First-principles data

cadmium metastannate [Cmcm] was studied in HISS, where its calculated Eg equals 3.66 eV. As measured, CdSnO3 (Pnma) has a band gap of 3.0 eV (powder). Within r2SCAN+rVV10+SOC, Ir2CuAl4 intermetallic [R-3m] is found to have a calculated Eg of 0.00 eV. the cesium lutetium oxide CsLuO2 [P63/mmc] was studied in HSE06, where its calculated Eg equals 4.00 eV. half-Heusler HfPtGe (at 10 GPa) was studied in ωB97X, where its calculated Eg equals 5.63 eV. Within BEEF-vdW, As1 Bi1 Se1 [C2/m] (at 2 GPa) is found to have a calculated Eg of 0.00 eV. Within GW (G0W0 from r2SCAN), the indium scandium oxide InScO3 [Imma] (on the lattice of YScO3) is found to have a calculated Eg of 2.43 eV. Within HSE06, BaSb2O6 [P4/mmm] (+2% biaxial strain in the (001) plane) (remark: doubtful) is found to have a calculated Eg of 0.31 eV. Within HSE06, HfZrMo2 intermetallic [Fm-3m] is found to have a calculated Eg of 0.00 eV. Within N12-SX, the rubidium tin hydride RbSnH2 [C2] is found to have a calculated Eg of 2.47 eV. Within GW (G0W0 from r2SCAN), Ge1 O8 Sn3 [Pmmm] (on the lattice of HfSn3O8) is found to have a calculated Eg of 1.83 eV. Within HSE06, the scandium indium aluminum nitride ScInAl2N4 [P-4m2] (at 5 GPa) is found to have a calculated Eg of 3.27 eV. Be1 Se1 Te3 Zn3 [Pmm2] was studied in optB88-vdW, where its calculated Eg equals 1.21 eV. CoAsO4 [C2/m] was studied in HSE06+D3(BJ), where its calculated Eg equals 4.29 eV. Zr4CN3 [R-3m] (+3% shear strain between [0001] and [1-100]) was studied in HSE06, where its calculated Eg equals 0.00 eV. wurtzite AlSb [P63mc] (-2.25% biaxial strain in the (0001) plane) was studied in mBJ, where its calculated Eg equals 1.48 eV. Experiment gives unstrained AlSb (phase not stated) a band gap of 1.6 eV (indirect, approximate absorption edge, optical absorption). Within HSE06, CaLa2Ir intermetallic [R3m] (at 2 GPa) is found to have a calculated Eg of 0.00 eV.